DFT results

With PBE, we obtain for Cd1 S1 Se1 Zn1 (P3m1) (+2% biaxial (0001) strain at constant perpendicular cell length) a calculated band gap of 0.59 eV. Measurements on Cd0.5Zn0.5S0.5Se0.5 (wurtzite, P63mc) find a band gap of 2.43 eV (film, 300 K, optical transmission).
With PBE0, we obtain for orthorhombic yttrium chromite (remark: not the ground state) a calculated band gap of 4.84 eV.
With PBE+D3(BJ), we obtain for ordered NbSe$_{1.5}$Te$_{0.5}$ (P3m1) (under biaxial strain of +2% in the (0001) plane) a calculated band gap of 0.00 eV.
With PBE+D3(BJ), we obtain for VSnS4 (P3m1) (no spin) a calculated band gap of 0.00 eV.